{"compound": "Mg5ZnO6", "space_group": "Cmmm", "method": "GLLB-SC", "calculated energy band gap [eV]": 5.14}
{"compound": "Fe4AsP", "space_group": "P4mm", "system": "-1.2% biaxial strain in the (001) plane", "method": "DFT-PBEsol", "density of states within about 0.4 eV of the Fermi energy [states/eV per atom]": 0.998, "maximum site-projected spin moment [μB]": 1.801, "⟨σ_∥⟩ (tension positive) [GPa]": -3.194}
{"compound": "Sn2HfGeN4", "space_group": "Cm, no. 8", "method": "DFT-PBEsol", "calculated energy band gap [eV]": 1.13}
{"compound": "wurtzite aluminum nitride", "system": "under biaxial strain of -2.4% in the (0001) plane, other dimensions fixed", "method": "PBEsol+D3(BJ)", "lowest zone-centre optic mode frequency (negative when imaginary) [cm-1]": 225.0}
{"compound": "Mg5Fe2Ge5", "space_group": "Cmcm, no. 63", "method": "DFT-PBE", "net spin moment [μB per atom]": 0.29}
{"compound": "ordered In0.8Ga0.2P", "space_group": "Cm, no. 8", "method": "PET-OMat-S+D3(BJ) (machine-learned potential)", "bulk modulus [GPa]": 67}
{"compound": "YFe2", "space_group": "P63/mmc, no. 194", "method": "DFT-PBEsol", "volume per atom [Å³ per atom]": 15.2}
{"compound": "GeSnS2Se2", "system": "sheet, +2.4% uniaxial strain along a shortest lattice vector", "method": "DFT-r2SCAN", "lattice parameter a [Å]": 3.727, "b [Å]": 6.258, "mean distance to the closest neighbouring atom [Å]": 2.497, "out-of-plane distance between the outermost atoms [Å]": 3.092, "distance from sulfur to the closest atom in its first coordination shell [Å]": 2.393, "distance from S to its farthest first-shell neighbor [Å]": 2.592}
{"compound": "HfSSe", "space_group": "P3m1, no. 156", "method": "GW (G0W0 from PBE)", "calculated direct gap E_g,dir [eV]": 2.405}
{"compound": "indium metaphosphate (InP3O9)", "space_group": "Cc, no. 9", "experiment": "volume = 13.12 Å³/atom (diffraction)", "method": "SevenNet-0 (machine-learned potential)", "volume per atom [Å³ per atom]": 13.9}
{"compound": "Cu2NiTi3S8", "space_group": "R-3m, no. 166", "method": "DFT (LDA)", "net spin moment [μB per atom]": 0.00}
{"compound": "Na6CdBr8", "space_group": "Fm-3m, no. 225", "method": "DFT-PBEsol", "lowest zone-centre optic mode frequency (negative when imaginary) [cm-1]": 50.32, "average ε_∞": 3.059, "n_avg (long-wavelength limit, mean over directions)": 1.749, "refractive index difference n_e − n_o": 0.000}
{"compound": "CdZn3S2Te2", "space_group": "Cmm2, no. 35", "system": "-2% (010) biaxial strain", "method": "DFT-r2SCAN", "strain energy [meV/atom]": 6.818, "⟨σ_∥⟩ (tension positive) [GPa]": -2.042}
{"compound": "cubic BaZrO3", "space_group": "Pm-3m", "system": "at 12 GPa", "experiment": "BaZrO3 (Pm-3m) at ambient pressure: volume = 14.73 Å³/atom (diffraction)", "method": "DFT-PBEsol", "volume per atom [Å³ per atom]": 13.8}
{"compound": "Sc2GaAlO6", "space_group": "R3, no. 146", "method": "DFT-PBEsol", "bulk modulus [GPa]": 205}
{"compound": "BeCo2O3", "space_group": "Imm2", "system": "-3% biaxial strain in the (001) plane", "method": "DFT-PBE", "distance from O to its farthest first-shell neighbor [Å]": 1.687, "(001) out-of-plane strain [%]": 4.218}